Relaxed structures from a DFT study of interstitial Pt in CdTe (F-43m)

They can include metastable forms and reference structures, such as a clean host or a free molecule. Learned potentials proposed many of the starting structures, and made any amorphous part.

A periodic cell (Cd27PtTe27, charge +4), relaxed in r2SCAN+rVV10:
55
Lattice="9.7754 0 -9.7754 0 9.7754 -9.7754 9.7754 9.7754 0" pbc="T T T"
Te 11.452 11.461 -17.87
Te 14.685 14.62 -17.944
Te 17.913 17.909 -17.926
Cd 9.786 6.541 -16.272
Cd 13.007 9.758 -16.26
Te 11.397 8.127 -14.654
Te 14.681 11.368 -14.687
Te 17.927 14.628 -14.693
Te 14.691 17.835 -14.696
Te 8.188 11.458 -14.603
Te 11.514 14.775 -14.534
Cd 6.716 6.548 -13.022
Cd 13.019 6.519 -13.029
Cd 9.786 9.75 -13.038
Cd 16.251 9.742 -13.023
Cd 3.229 9.782 -12.983
Cd 13.021 12.851 -13.036
Pt 13.029 16.611 -13.007
Te 17.852 11.46 -11.469
Te 14.493 14.806 -11.549
Te 11.409 4.86 -11.419
Te 14.643 8.12 -11.406
Te 8.171 8.167 -11.352
Te 4.879 11.333 -11.395
Te 11.366 11.366 -11.377
Te 8.095 14.601 -11.369
Te 11.348 17.789 -11.314
Cd 9.799 6.485 -9.806
Cd 16.267 6.535 -9.792
Cd 13.02 9.739 -9.798
Cd 9.762 13.028 -9.765
Cd 6.538 3.289 -9.718
Cd 6.529 9.793 -9.743
Cd 9.593 0.29 -9.596
Cd 3.266 6.518 -9.512
Te 11.352 8.15 -8.17
Te 14.582 11.438 -8.183
Te 8.133 4.928 -8.136
Te 4.925 8.172 -8.09
Te 8.147 11.396 -8.136
Te 11.364 14.597 -8.092
Cd 6.684 0.266 -6.672
Cd 13.037 6.543 -6.704
Cd 9.772 3.335 -6.512
Cd 6.483 6.499 -6.465
Cd 9.755 9.782 -6.52
Cd 6.517 13.024 -6.526
Cd 3.236 3.251 -6.433
Te 4.863 4.867 -4.865
Te 8.117 8.154 -4.904
Te 11.396 11.326 -4.863
Cd 0.037 3.28 -3.284
Cd 6.446 3.255 -3.24
Cd 9.569 6.523 -3.232
Cd 3.278 3.273 -0.047

A periodic cell (Cd27PtTe27, charge +4, net moment 2 μB), relaxed in r2SCAN+rVV10 with forces of up to 0.12 eV/Å left:
55
Lattice="9.7754 0 -9.7754 0 9.7754 -9.7754 9.7754 9.7754 0" pbc="T T T"
Te 14.702 14.578 -17.993
Te 11.431 11.391 -17.928
Te 17.923 17.853 -17.927
Cd 13.014 9.758 -16.284
Te 11.404 8.119 -14.666
Te 14.694 11.355 -14.719
Te 17.99 14.574 -14.727
Te 8.177 11.433 -14.622
Te 11.379 14.772 -14.566
Te 14.595 17.902 -14.586
Pt 13.691 15.609 -13.68
Cd 6.715 6.469 -13.122
Cd 13.073 12.884 -13.06
Cd 13.036 6.54 -13.029
Cd 9.796 9.758 -13.048
Cd 16.267 9.769 -13.033
Te 17.917 11.398 -11.454
Te 11.413 4.883 -11.419
Te 8.133 8.134 -11.411
Te 14.664 8.127 -11.408
Te 4.892 11.374 -11.411
Te 11.414 11.383 -11.408
Te 8.14 14.616 -11.395
Te 14.587 14.758 -11.379
Te 11.337 17.964 -11.331
Cd 9.814 6.542 -9.804
Cd 6.489 9.782 -9.767
Cd 13.058 9.759 -9.787
Cd 9.773 13.031 -9.769
Cd 9.711 0.054 -9.73
Cd 6.65 3.196 -9.717
Cd 3.165 6.603 -9.69
Te 8.168 11.348 -8.17
Te 14.637 11.418 -8.164
Te 8.156 4.945 -8.142
Te 4.891 8.139 -8.132
Te 11.415 8.138 -8.128
Te 11.408 14.61 -8.144
Cd 6.709 0.154 -6.682
Cd 13.123 6.484 -6.696
Cd 9.752 3.217 -6.617
Cd 6.538 13.011 -6.552
Cd 3.256 3.276 -6.476
Cd 0.048 6.507 -6.526
Cd 6.481 6.537 -6.481
Cd 9.767 9.784 -6.486
Te 4.877 4.879 -4.877
Te 8.127 8.143 -4.89
Te 11.418 11.37 -4.894
Cd 0.056 3.252 -3.259
Cd 3.182 0.031 -3.175
Cd 6.475 3.284 -3.241
Cd 9.68 6.616 -3.149
Cd 3.24 3.247 -0.051
Cd 6.51 6.51 -0.037

A periodic cell (Cd27PtTe27, charge +2), relaxed in r2SCAN+rVV10:
55
Lattice="9.7754 0 -9.7754 0 9.7754 -9.7754 9.7754 9.7754 0" pbc="T T T"
Cd 9.734 9.834 -19.405
Te 11.478 11.357 -17.923
Te 14.624 14.738 -17.88
Te 17.94 17.797 -17.948
Cd 9.768 12.931 -16.296
Cd 16.222 13.038 -16.332
Te 11.394 8.1 -14.678
Te 14.677 11.344 -14.7
Te 11.369 14.556 -14.701
Te 17.826 14.663 -14.679
Te 8.136 11.354 -14.59
Te 14.35 17.925 -14.394
Cd 12.93 12.861 -13.127
Cd 9.71 3.348 -13.013
Cd 6.616 6.545 -12.997
Cd 9.779 9.685 -13.022
Pt 13.717 16.437 -12.314
Te 11.629 17.934 -11.716
Te 11.38 4.891 -11.406
Te 14.636 8.122 -11.444
Te 11.345 11.336 -11.396
Te 17.978 11.289 -11.449
Te 4.899 11.533 -11.383
Te 14.662 14.285 -11.38
Te 8.175 14.73 -11.447
Te 8.137 8.143 -11.345
Cd 9.779 6.508 -9.759
Cd 12.995 9.711 -9.817
Cd 6.466 9.81 -9.822
Cd 9.73 13.039 -9.842
Cd 13.021 3.35 -9.743
Cd 6.71 3.062 -9.605
Cd 3.262 6.563 -9.643
Te 8.076 11.455 -8.214
Te 11.371 14.661 -8.221
Te 8.185 4.848 -8.11
Te 4.941 8.15 -8.143
Te 11.363 8.155 -8.139
Te 14.608 11.311 -8.127
Cd 6.746 0.141 -6.69
Cd 3.287 3.357 -6.578
Cd 9.693 9.816 -6.609
Cd 0.023 6.449 -6.472
Cd 6.539 6.509 -6.519
Cd 12.941 6.537 -6.487
Cd 3.277 9.704 -6.499
Te 11.224 11.616 -5.076
Te 4.894 4.897 -4.915
Te 8.156 8.155 -4.937
Cd 3.149 0.553 -3.362
Cd 9.788 6.52 -3.362
Cd 6.535 3.342 -3.27
Cd 3.241 6.491 -3.276
Cd 6.499 9.719 -3.293
Cd 6.453 6.494 -0.062

A periodic cell (Cd27PtTe27, charge +2, net moment 2 μB), relaxed in r2SCAN+rVV10:
55
Lattice="9.7754 0 -9.7754 0 9.7754 -9.7754 9.7754 9.7754 0" pbc="T T T"
Te 14.685 14.59 -17.976
Te 11.425 11.382 -17.927
Te 17.92 17.855 -17.926
Te 11.405 8.125 -14.656
Te 14.673 11.362 -14.697
Te 17.982 14.592 -14.71
Te 8.175 11.424 -14.645
Te 11.356 14.734 -14.598
Te 14.629 17.966 -14.631
Pt 13.719 15.604 -13.735
Cd 6.668 6.479 -13.107
Cd 9.784 9.76 -13.041
Cd 16.267 9.764 -13.03
Cd 13.07 12.917 -13.019
Te 11.406 4.87 -11.412
Te 8.131 8.134 -11.41
Te 14.654 8.126 -11.408
Te 4.907 11.388 -11.415
Te 11.399 11.389 -11.396
Te 17.925 11.383 -11.448
Te 8.142 14.63 -11.399
Te 14.614 14.726 -11.359
Te 11.361 17.957 -11.354
Cd 6.625 3.218 -9.761
Cd 9.793 6.518 -9.805
Cd 6.507 9.784 -9.765
Cd 13.048 9.764 -9.774
Cd 9.769 13.043 -9.757
Cd 9.727 0.031 -9.735
Cd 3.187 6.595 -9.704
Te 8.158 11.373 -8.156
Te 14.66 11.414 -8.165
Te 8.147 4.921 -8.133
Te 4.897 8.144 -8.137
Te 11.398 8.135 -8.139
Te 11.414 14.631 -8.144
Cd 13.113 6.519 -6.665
Cd 6.653 0.087 -6.626
Cd 9.785 3.232 -6.598
Cd 3.27 3.274 -6.498
Cd 0.042 6.511 -6.517
Cd 6.491 6.534 -6.491
Cd 3.245 9.751 -6.511
Cd 9.766 9.785 -6.496
Cd 6.518 13.021 -6.521
Te 4.885 4.883 -4.884
Te 8.133 8.143 -4.892
Te 11.424 11.38 -4.906
Cd 0.045 3.24 -3.259
Cd 6.502 3.278 -3.263
Cd 3.257 6.514 -3.257
Cd 3.199 0.041 -3.187
Cd 9.701 6.603 -3.167
Cd 3.247 3.234 -0.044
Cd 6.505 6.508 -0.03

A periodic cell (Cd27PtTe27), relaxed in r2SCAN+rVV10 with forces of up to 0.17 eV/Å left:
55
Lattice="9.7754 0 -9.7754 0 9.7754 -9.7754 9.7754 9.7754 0" pbc="T T T"
Te 14.685 14.636 -17.957
Te 11.425 11.386 -17.935
Te 17.94 17.885 -17.941
Cd 16.273 13.049 -16.264
Cd 13.066 16.264 -16.347
Te 11.401 8.139 -14.662
Te 8.145 11.389 -14.663
Te 14.675 11.364 -14.668
Te 17.949 14.643 -14.677
Te 11.337 14.679 -14.652
Te 14.636 17.981 -14.652
Pt 13.737 15.577 -13.729
Cd 6.566 6.51 -13.061
Cd 13.032 6.522 -13.03
Cd 9.78 9.778 -13.03
Cd 13.06 12.984 -13.04
Te 11.403 4.882 -11.404
Te 8.137 8.135 -11.415
Te 14.661 8.139 -11.404
Te 4.901 11.397 -11.404
Te 11.41 11.406 -11.411
Te 17.935 11.385 -11.429
Te 8.152 14.65 -11.408
Te 11.402 17.927 -11.393
Te 14.649 14.695 -11.326
Cd 6.565 3.217 -9.773
Cd 9.778 6.529 -9.778
Cd 6.53 9.785 -9.771
Cd 13.028 9.774 -9.778
Cd 9.774 13.036 -9.771
Cd 3.238 6.558 -9.74
Te 14.66 11.389 -8.151
Te 8.144 4.888 -8.15
Te 11.416 8.127 -8.138
Te 4.902 8.152 -8.138
Te 8.143 11.407 -8.136
Te 11.404 14.65 -8.145
Cd 6.572 0.001 -6.573
Cd 9.766 3.217 -6.566
Cd 3.262 3.263 -6.515
Cd 0.018 6.508 -6.513
Cd 6.517 6.524 -6.506
Cd 3.264 9.767 -6.512
Cd 9.779 9.778 -6.526
Te 4.886 4.883 -4.886
Te 8.152 8.143 -4.893
Te 11.4 11.401 -4.9
Cd 0.018 3.265 -3.267
Cd 6.517 3.266 -3.259
Cd 6.521 9.76 -3.263
Cd 3.235 0.03 -3.235
Cd 9.769 6.548 -3.233
Cd 0.006 0.003 -0.004
Cd 3.267 3.261 -0.018
Cd 6.519 6.511 -0.021

A periodic cell (Cd27PtTe27, charge +1, net moment 1 μB), relaxed in r2SCAN+rVV10 with forces of up to 0.13 eV/Å left:
55
Lattice="9.7754 0 -9.7754 0 9.7754 -9.7754 9.7754 9.7754 0" pbc="T T T"
Te 14.691 14.613 -17.972
Te 11.428 11.387 -17.932
Te 17.936 17.858 -17.937
Cd 16.282 13.04 -16.276
Te 11.407 8.136 -14.657
Te 8.163 11.402 -14.659
Te 14.676 11.369 -14.673
Te 17.969 14.617 -14.688
Te 11.353 14.702 -14.608
Te 14.617 17.96 -14.627
Pt 13.702 15.578 -13.692
Cd 6.616 6.513 -13.118
Cd 9.773 9.757 -13.034
Cd 13.041 12.934 -13.027
Te 11.406 4.883 -11.406
Te 8.124 8.124 -11.408
Te 14.658 8.132 -11.407
Te 4.906 11.397 -11.406
Te 11.394 11.385 -11.394
Te 17.931 11.383 -11.434
Te 8.151 14.641 -11.414
Te 11.381 17.945 -11.38
Te 14.609 14.702 -11.344
Cd 9.761 0.016 -9.76
Cd 6.603 3.226 -9.771
Cd 9.788 6.526 -9.79
Cd 6.524 9.789 -9.767
Cd 13.037 9.754 -9.771
Cd 9.768 13.044 -9.763
Cd 3.211 6.59 -9.716
Te 14.66 11.398 -8.164
Te 8.145 4.909 -8.147
Te 11.408 8.118 -8.127
Te 4.902 8.157 -8.134
Te 8.149 11.401 -8.142
Te 11.413 14.642 -8.146
Cd 6.62 0.038 -6.614
Cd 9.774 3.234 -6.594
Cd 13.122 6.506 -6.617
Cd 3.272 3.265 -6.508
Cd 0.039 6.507 -6.509
Cd 6.503 6.524 -6.501
Cd 3.259 9.767 -6.508
Cd 9.776 9.782 -6.519
Te 4.886 4.881 -4.886
Te 8.137 8.152 -4.902
Te 11.407 11.399 -4.906
Cd 0.038 3.253 -3.255
Cd 6.51 3.267 -3.266
Cd 3.258 6.516 -3.257
Cd 6.51 9.757 -3.259
Cd 3.213 0.051 -3.212
Cd 9.726 6.587 -3.21
Cd 3.257 3.25 -0.035
Cd 6.515 6.504 -0.038

A periodic cell (Cd27PtTe27, charge +3, net moment 1 μB), relaxed in r2SCAN+rVV10 with forces of up to 0.11 eV/Å left:
55
Lattice="9.7754 0 -9.7754 0 9.7754 -9.7754 9.7754 9.7754 0" pbc="T T T"
Te 11.437 11.455 -17.866
Te 14.672 14.619 -17.943
Te 17.912 17.902 -17.925
Cd 9.778 6.534 -16.268
Cd 13.011 9.752 -16.273
Te 11.394 8.128 -14.654
Te 14.682 11.359 -14.69
Te 17.923 14.63 -14.675
Te 14.704 17.889 -14.727
Te 8.193 11.458 -14.618
Te 11.518 14.75 -14.535
Cd 13.02 6.517 -13.03
Cd 6.639 6.551 -13.045
Cd 9.768 9.746 -13.035
Cd 16.267 9.746 -13.024
Cd 3.246 9.791 -12.995
Cd 13.016 12.841 -13.032
Pt 13.061 16.641 -12.999
Te 14.509 14.75 -11.523
Te 11.401 4.869 -11.41
Te 8.144 8.146 -11.37
Te 14.647 8.122 -11.407
Te 4.882 11.345 -11.393
Te 11.357 11.352 -11.368
Te 17.851 11.459 -11.449
Te 8.104 14.61 -11.376
Te 11.343 17.85 -11.314
Cd 6.5 3.342 -9.761
Cd 9.78 6.497 -9.792
Cd 16.265 6.526 -9.79
Cd 13.022 9.738 -9.783
Cd 9.758 13.029 -9.761
Cd 6.526 9.784 -9.743
Cd 9.621 0.256 -9.626
Cd 3.239 6.53 -9.575
Te 11.361 8.139 -8.156
Te 14.601 11.445 -8.195
Te 8.136 4.909 -8.133
Te 4.915 8.15 -8.105
Te 8.143 11.393 -8.131
Te 11.369 14.605 -8.097
Cd 6.663 0.251 -6.658
Cd 13.05 6.542 -6.654
Cd 9.8 3.362 -6.486
Cd 6.496 6.502 -6.474
Cd 9.755 9.773 -6.514
Cd 6.514 13.033 -6.518
Cd 3.242 3.249 -6.45
Te 4.866 4.868 -4.869
Te 8.129 8.137 -4.89
Te 11.4 11.333 -4.863
Cd 0.031 3.27 -3.268
Cd 6.461 3.256 -3.246
Cd 9.632 6.529 -3.214
Cd 3.258 3.264 -0.039

A periodic cell (Cd27PtTe27, charge +2), relaxed in r2SCAN+rVV10 with forces of up to 0.14 eV/Å left:
55
Lattice="9.7754 0 -9.7754 0 9.7754 -9.7754 9.7754 9.7754 0" pbc="T T T"
Cd 12.995 12.99 -19.526
Te 11.365 11.369 -17.912
Te 14.622 14.647 -17.94
Te 17.883 17.885 -17.927
Cd 12.981 9.793 -16.257
Cd 16.216 13.171 -16.223
Cd 13.048 16.277 -16.235
Te 11.347 8.111 -14.66
Te 8.081 11.407 -14.713
Te 11.328 14.664 -14.675
Te 14.623 11.41 -14.64
Te 17.951 14.65 -14.619
Te 14.654 17.923 -14.637
Cd 6.514 6.546 -13.053
Cd 9.775 9.868 -13.143
Cd 13.075 13.225 -13.079
Cd 12.996 6.495 -13.039
Cd 3.241 9.765 -12.99
Cd 16.265 9.796 -13.006
Te 8.059 14.718 -11.489
Te 11.405 4.846 -11.395
Te 14.633 8.115 -11.436
Te 11.457 11.333 -11.364
Te 4.859 11.405 -11.402
Te 17.897 11.383 -11.384
Te 14.687 14.703 -11.351
Te 11.375 17.914 -11.386
Te 8.23 8.111 -11.302
Pt 9.104 10.446 -10.431
Cd 9.687 13.18 -9.896
Cd 3.213 6.539 -9.752
Cd 16.243 6.532 -9.776
Cd 19.508 9.758 -9.76
Cd 16.276 13.005 -9.759
Cd 9.846 6.428 -9.686
Cd 13.068 9.69 -9.726
Cd 6.411 9.826 -9.71
Te 11.359 14.605 -8.18
Te 8.1 4.873 -8.135
Te 4.853 8.143 -8.115
Te 11.426 8.094 -8.097
Te 8.202 11.354 -8.092
Te 14.636 11.381 -8.147
Cd 9.744 16.271 -6.557
Cd 9.741 3.244 -6.547
Cd 6.496 6.515 -6.495
Cd 9.829 9.727 -6.454
Cd 16.258 9.75 -6.545
Cd 12.995 13.006 -6.528
Te 4.834 4.872 -4.914
Te 8.095 8.166 -4.889
Te 11.41 11.383 -4.855
Cd 6.47 3.248 -3.284
Cd 9.754 6.59 -3.276
Cd -0.001 3.215 -3.215

A periodic cell (Cd27PtTe27, charge +2), relaxed in r2SCAN+rVV10 with forces of up to 0.12 eV/Å left:
55
Lattice="9.7754 0 -9.7754 0 9.7754 -9.7754 9.7754 9.7754 0" pbc="T T T"
Te 11.398 11.37 -17.86
Te 14.711 14.501 -17.849
Te 17.886 17.892 -17.726
Pt 15.567 16.751 -16.994
Cd 9.805 6.467 -16.166
Te 14.799 17.899 -14.683
Te 11.405 8.139 -14.598
Te 8.172 11.433 -14.607
Te 14.637 11.366 -14.626
Te 11.425 14.646 -14.648
Te 17.95 14.572 -14.594
Cd 6.583 6.477 -12.997
Cd 9.784 9.785 -12.983
Cd 13.048 13.027 -12.998
Cd 9.77 16.281 -13.028
Te 11.391 4.887 -11.392
Te 8.146 8.133 -11.395
Te 14.638 8.16 -11.398
Te 4.922 11.377 -11.376
Te 11.397 11.423 -11.374
Te 17.862 11.376 -11.392
Te 8.153 14.648 -11.356
Te 14.644 14.684 -11.405
Te 11.389 17.881 -11.371
Cd 9.788 0.093 -9.81
Cd 6.503 3.312 -9.784
Cd 9.738 6.505 -9.763
Cd 13.021 9.781 -9.759
Cd 3.268 6.513 -9.722
Cd 6.519 9.725 -9.739
Cd 9.782 13.029 -9.71
Te 11.365 8.148 -8.174
Te 14.603 11.471 -8.179
Te 8.136 4.87 -8.136
Te 4.886 8.123 -8.113
Te 8.151 11.355 -8.14
Te 11.384 14.677 -8.112
Cd 6.478 0.24 -6.527
Cd 3.235 3.302 -6.479
Cd 9.761 3.288 -6.503
Cd 6.516 6.502 -6.502
Cd 12.91 6.588 -6.479
Cd 3.263 9.73 -6.475
Cd 9.745 9.727 -6.504
Cd 6.593 12.922 -6.418
Te 4.885 4.878 -4.865
Te 8.141 8.102 -4.869
Te 11.384 11.368 -4.912
Cd 6.507 9.737 -3.272
Cd 3.165 0.108 -3.171
Cd 0.031 3.202 -3.194
Cd 6.511 3.295 -3.238
Cd 3.277 6.511 -3.239
Cd 3.167 3.196 -0.061
Cd 6.559 6.587 -0.086

A periodic cell (Cd27PtTe27, charge +1, net moment 1 μB), relaxed in r2SCAN+rVV10:
55
Lattice="9.7754 0 -9.7754 0 9.7754 -9.7754 9.7754 9.7754 0" pbc="T T T"
Te 11.443 11.365 -17.926
Te 14.634 14.704 -17.905
Te 17.917 17.876 -17.927
Cd 6.562 9.768 -16.263
Cd 9.754 12.958 -16.312
Cd 16.232 13.031 -16.318
Te 11.385 8.098 -14.681
Te 14.669 11.348 -14.686
Te 11.366 14.583 -14.703
Te 17.859 14.654 -14.684
Te 8.139 11.365 -14.625
Te 14.47 17.966 -14.593
Cd 12.953 12.917 -13.113
Cd 9.719 3.304 -13.016
Cd 6.616 6.559 -13.038
Cd 9.787 9.729 -13.033
Pt 13.786 16.635 -12.288
Te 11.476 17.958 -11.615
Te 11.384 4.877 -11.41
Te 8.162 8.148 -11.367
Te 14.64 8.116 -11.43
Te 17.959 11.313 -11.422
Te 11.374 11.354 -11.397
Te 4.894 11.488 -11.396
Te 14.657 14.392 -11.411
Te 8.156 14.707 -11.435
Cd 13.019 3.311 -9.752
Cd 9.788 6.508 -9.764
Cd 16.265 6.518 -9.798
Cd 13.019 9.738 -9.792
Cd 6.47 9.78 -9.819
Cd 9.741 13.035 -9.834
Cd 6.65 3.119 -9.652
Cd 3.248 6.561 -9.685
Cd 0.042 9.758 -9.73
Te 8.086 11.437 -8.205
Te 11.382 14.659 -8.213
Te 8.164 4.869 -8.129
Te 4.915 8.147 -8.132
Te 11.368 8.155 -8.143
Te 14.646 11.324 -8.122
Cd 3.278 3.311 -6.585
Cd 9.71 9.817 -6.583
Cd 6.522 6.508 -6.511
Cd 12.955 6.515 -6.512
Cd 3.257 9.728 -6.501
Cd 9.769 16.256 -6.521
Te 11.284 11.548 -5.018
Te 4.881 4.877 -4.912
Te 8.145 8.153 -4.929
Cd 3.188 0.355 -3.333
Cd 6.535 3.31 -3.272
Cd 3.243 6.493 -3.276
Cd 9.77 6.508 -3.345
Cd 6.506 9.735 -3.27

A periodic cell (Cd27PtTe27), relaxed in r2SCAN+rVV10:
55
Lattice="9.7754 0 -9.7754 0 9.7754 -9.7754 9.7754 9.7754 0" pbc="T T T"
Cd 16.229 16.234 -19.541
Te 17.903 17.963 -18.04
Te 11.424 11.41 -17.936
Te 14.643 14.628 -17.889
Cd 6.509 9.738 -16.234
Pt 9.182 8.93 -15.677
Te 14.659 11.389 -14.654
Te 8.172 11.458 -14.681
Te 17.916 14.611 -14.688
Te 11.391 14.653 -14.654
Te 11.526 8.136 -14.643
Te 14.634 17.887 -14.648
Cd 16.317 16.277 -13.072
Cd 9.735 9.72 -13.025
Cd 6.491 13.034 -13.004
Cd 13.016 13.02 -13.033
Cd 13.039 6.437 -12.92
Te 11.353 4.834 -11.376
Te 8.122 8.1 -11.392
Te 14.655 8.136 -11.387
Te 4.885 11.367 -11.409
Te 11.374 11.363 -11.434
Te 17.889 11.409 -11.42
Te 14.657 14.641 -11.426
Te 8.136 14.652 -11.397
Te 11.391 17.912 -11.412
Cd 6.507 9.746 -9.771
Cd 13.019 9.799 -9.77
Cd 3.276 13.027 -9.783
Cd 9.764 13.002 -9.798
Cd 16.251 13.022 -9.767
Cd 13.036 16.292 -9.809
Cd 9.749 6.508 -9.746
Te 4.874 8.115 -8.153
Te 11.398 8.13 -8.152
Te 8.139 11.369 -8.16
Te 11.424 14.614 -8.193
Te 8.104 4.872 -8.144
Te 14.67 11.362 -8.117
Cd 9.798 3.29 -6.559
Cd 9.809 16.176 -6.561
Cd 6.489 6.51 -6.498
Cd 13.006 6.516 -6.508
Cd 3.279 9.795 -6.54
Cd 9.769 9.762 -6.518
Cd 6.516 12.99 -6.517
Cd 13.038 13.017 -6.521
Te 4.862 4.867 -4.873
Te 8.131 8.125 -4.892
Te 11.398 11.383 -4.896
Cd 9.76 6.52 -3.254
Cd 6.511 9.76 -3.259
Cd 13.018 9.766 -3.263
Cd 9.754 13.008 -3.279
Cd 0.023 0.063 -0.039

A periodic cell (Cd27PtTe27), relaxed in r2SCAN+rVV10:
55
Lattice="9.7754 0 -9.7754 0 9.7754 -9.7754 9.7754 9.7754 0" pbc="T T T"
Cd 16.316 16.312 -19.535
Te 11.389 11.412 -17.907
Te 14.691 14.652 -17.94
Te 17.936 17.937 -17.921
Cd 9.782 6.529 -16.286
Cd 13.029 9.81 -16.271
Cd 9.709 12.837 -16.172
Te 11.213 14.787 -14.784
Te 11.402 8.154 -14.652
Te 14.62 11.493 -14.675
Te 17.911 14.657 -14.691
Te 14.617 17.93 -14.683
Te 8.07 11.293 -14.532
Cd 13.009 13.266 -13.156
Cd 16.286 16.322 -13.089
Cd 13.013 6.542 -13.012
Cd 16.294 9.92 -13.047
Cd 6.463 13.014 -12.958
Cd 9.81 9.738 -12.941
Te 11.381 4.833 -11.475
Te 14.742 8.146 -11.467
Te 11.442 11.531 -11.503
Te 8.101 8.12 -11.389
Te 4.82 11.362 -11.359
Te 17.92 11.495 -11.376
Te 14.652 14.739 -11.409
Te 11.363 17.93 -11.407
Te 8.124 14.591 -11.332
Cd 13.425 10.167 -10.064
Cd 9.849 6.552 -9.88
Cd 9.763 0.048 -9.787
Cd 12.999 3.31 -9.759
Cd 6.645 3.511 -9.767
Cd 3.226 6.57 -9.758
Cd 6.503 9.789 -9.739
Cd 9.778 12.972 -9.706
Te 11.593 8.463 -8.529
Te 4.867 8.142 -8.106
Te 8.194 11.291 -8.085
Te 14.82 11.576 -8.119
Te 11.402 14.658 -8.142
Te 8.241 4.977 -7.906
Pt 10.473 6.457 -7.235
Cd 13.105 6.695 -6.726
Cd 9.81 9.42 -6.594
Cd 6.555 13.009 -6.566
Cd 16.28 9.762 -6.519
Cd 12.975 13.002 -6.495
Cd 6.408 6.522 -6.403
Te 11.32 11.278 -4.996
Te 4.819 4.824 -4.829
Te 8.058 8.156 -4.806
Cd 9.785 12.983 -3.358
Cd 12.978 9.807 -3.279
Cd 9.678 6.513 -3.174

A periodic cell (Cd27PtTe27, charge +2), relaxed in r2SCAN+rVV10 with forces of up to 0.12 eV/Å left:
55
Lattice="9.7754 0 -9.7754 0 9.7754 -9.7754 9.7754 9.7754 0" pbc="T T T"
Te 14.682 14.651 -17.951
Te 17.933 17.937 -17.951
Te 11.433 11.383 -17.913
Cd 9.77 6.582 -16.292
Cd 9.815 12.995 -16.273
Cd 6.593 9.706 -16.205
Cd 13.117 16.207 -16.224
Te 11.431 8.133 -14.669
Te 14.677 11.377 -14.679
Te 11.407 14.635 -14.65
Te 17.921 14.656 -14.718
Te 8.184 11.382 -14.635
Te 14.705 17.857 -14.625
Cd 13.053 13.005 -13.066
Cd 9.744 3.418 -12.988
Cd 6.565 6.485 -13.006
Cd 3.324 9.707 -12.984
Cd 9.825 9.765 -13.035
Cd 6.513 13.008 -13.05
Te 11.464 4.905 -11.372
Te 8.163 8.147 -11.412
Te 14.696 8.136 -11.413
Te 4.9 11.387 -11.404
Te 11.417 11.406 -11.424
Te 17.949 11.405 -11.416
Te 14.64 14.641 -11.424
Te 8.131 14.654 -11.443
Te 11.387 17.909 -11.418
Cd 13.123 9.839 -9.872
Cd 6.578 3.383 -9.832
Cd 3.267 6.547 -9.806
Cd 9.748 6.529 -9.803
Cd 0.04 9.799 -9.774
Cd 6.502 9.753 -9.784
Cd 3.28 13.001 -9.76
Cd 9.76 13.024 -9.817
Cd 6.553 16.291 -9.775
Te 4.891 8.117 -8.163
Te 8.105 11.42 -8.197
Te 11.329 14.723 -8.228
Te 8.192 4.874 -8.108
Te 11.497 8.098 -8.072
Te 14.722 11.352 -8.038
Pt 12.347 10.425 -7.212
Cd 12.932 13.187 -6.604
Cd 6.492 6.502 -6.53
Cd 3.286 9.758 -6.528
Cd 9.667 9.853 -6.512
Cd 6.492 13.024 -6.532
Te 4.869 4.835 -4.915
Te 8.152 8.124 -4.919
Te 11.464 11.334 -4.849
Cd 3.288 6.528 -3.285
Cd 9.779 6.513 -3.272
Cd 6.547 9.8 -3.279

A periodic cell (Cd27PtTe27, charge +2, net moment 2 μB), relaxed in r2SCAN+rVV10 with forces of up to 0.15 eV/Å left:
55
Lattice="9.7754 0 -9.7754 0 9.7754 -9.7754 9.7754 9.7754 0" pbc="T T T"
Te 11.454 11.381 -17.913
Te 14.653 14.666 -17.929
Te 17.914 17.871 -17.934
Cd 9.749 12.973 -16.32
Cd 16.244 13.034 -16.301
Te 11.391 8.099 -14.673
Te 14.66 11.36 -14.683
Te 11.354 14.608 -14.713
Te 17.892 14.638 -14.666
Te 14.593 17.849 -14.721
Te 8.155 11.381 -14.615
Cd 12.929 12.923 -13.136
Cd 6.64 6.553 -13.005
Cd 9.79 9.718 -13.034
Pt 13.707 16.965 -12.373
Te 14.548 14.594 -11.521
Te 11.352 17.844 -11.489
Te 11.389 4.869 -11.416
Te 14.636 8.113 -11.43
Te 8.172 8.151 -11.351
Te 11.377 11.363 -11.407
Te 17.899 11.375 -11.445
Te 4.911 11.45 -11.377
Te 8.13 14.664 -11.412
Cd 13.022 3.296 -9.78
Cd 9.8 6.493 -9.771
Cd 16.255 6.516 -9.807
Cd 13.016 9.732 -9.813
Cd 6.51 9.798 -9.782
Cd 9.757 13.032 -9.818
Cd 9.719 0.102 -9.679
Cd 6.573 3.239 -9.726
Cd 3.286 6.556 -9.66
Te 11.374 8.156 -8.157
Te 8.128 11.437 -8.156
Te 14.623 11.378 -8.18
Te 11.398 14.641 -8.181
Te 8.154 4.877 -8.143
Te 4.936 8.155 -8.12
Cd 6.619 0.11 -6.589
Cd 12.936 6.459 -6.589
Cd 9.742 9.803 -6.551
Cd 6.519 6.491 -6.502
Cd 3.255 9.72 -6.495
Cd 13.032 13.035 -6.519
Cd 9.777 16.264 -6.514
Te 4.875 4.869 -4.906
Te 8.133 8.154 -4.923
Te 11.398 11.375 -4.899
Cd 9.694 6.453 -3.357
Cd 0.006 3.257 -3.26
Cd 6.507 3.293 -3.272
Cd 3.244 6.489 -3.273
Cd 6.484 9.73 -3.271
Cd 3.299 0.119 -3.226
